compound & symmetry & system & lab value & method & result \\
\hline
ordered W$_{0.5}$Mo$_{0.5}$ & Cmme & - & - & PET-OMat-S (machine-learned potential) & mean atomic volume 16.0 Å3/atom \\
Pt2Mo-type VNi$_{2}$(001) surface & - & film thickness 7.4 Å & - & LDA & avg. NN distance r$_{NN}$ 2.432 Å; extent of the slab's atomic coordinates along the surface normal 6.079 Å; minimum nearest-neighbour distance 2.422 Å \\
ordered WS$_{0.5}$Se$_{1.5}$ & C2/m & two-dimensional crystal, 1L nanosheet & - & PET-MAD-S 1.6+D3(BJ) (machine-learned potential) & cleavage energy E$_{cl}$ 0.44 J/m² \\
Li3Ga2 & R-3m & Al substituting for Ga, 1 in 14 & - & GGA-PBEsol & lattice constant a 4.347 Å; length of lattice vector c 13.82 Å; average of the 14 shortest interatomic distances from the doping site 2.883 Å; volume change per atom 0.479 % \\
lithium nickelate(001) surface & I4$_{1}$/amd & film thickness 6.2 Å & - & PET-MAD-S 1.6 (machine-learned potential) & γ$_{surf}$ 1.62 J/m² \\
Ca4PAsI2 & C2/m & (010) surface, 8.7 Å film & - & HSE06@PBE & calculated lowest direct bandgap 2.062 eV \\
ordered W$_{0.5}$Mo$_{0.5}$C & Pmm2 & neutral C-site vacancy (VC) (next to 4 Mo and 2 W), simulation box of 32 atoms & - & GGA-PBEsol & avg. 1NN radial relaxation around the defect (+ outward, − inward) 0.016 Å; largest host-atom relaxation distance 0.028 Å \\
MgPbSeTe(11$\bar{2}$0) surface & R3m & film thickness 4.3 Å & - & r²SCAN & ionization potential (IP) 5.39 eV \\
Ba$_{5}$P$_{4}$ & Pnma & - & a = 8.33, b = 16.503, c = 8.405 Å (diffraction, on the paper's own axes) & GGA-PBEsol & lattice constant a 8.287 Å; cell length b 16.42 Å; length of lattice vector c 8.375 Å; density 4.724 g/cm³; avg. NN distance r$_{NN}$ 2.981 Å; minimum nearest-neighbour distance 2.288 Å \\
ordered WSe$_{1.25}$Te$_{0.75}$ & P3m1 & Nb incorporated on the W sublattice (NbW) (site 2 of 4), 1 of 12 replaced & - & PBE+D3(BJ) & lattice constant a 3.374 Å; length of lattice vector c 26.16 Å; average of the 6 shortest interatomic distances from the doping site 2.660 Å; volume change per atom 0.232 % \\
Rb$_{5}$Sr$_{2}$Bi$_{3}$(100) surface & I4/mmm & film thickness 8.8 Å & - & GGA-PBEsol & γ$_{surf}$ 0.32 J/m² \\
ordered Mg$_{0.5}$Cd$_{0.5}$Ag & Fm$\bar{3}$m & neutral Cd on the Mg site (CdMg), 32-atom supercell, referenced to the pure elements & - & PET-OMAD-S (machine-learned potential) & defect formation energy 0.47 eV \\
SnPt3S2Se6 & P3m1 & - & - & GFN1-xTB (tight binding) & mean density of states in a window of roughly ±0.4 eV centred on E$_{F}$ 0.433 states/eV per atom \\
Ru$_{3}$IrO$_{8}$ & C2/m & neutral interstitial B atom (B$_{i}$), simulation box of 24 atoms & - & GGA-PBE & largest host-atom relaxation distance 0.355 Å \\
Al2AsSb & R3m & (11-20) surface, 12.7 Å film & - & GGA-PBEsol & CBM depth below vacuum 4.29 eV \\
ordered Al$_{0.4}$In$_{0.4}$Ga$_{0.2}$P & Pm & - & - & HSE & calculated maximum gap around the Fermi energy 2.048 eV; calculated occupied-unoccupied gap 2.048 eV \\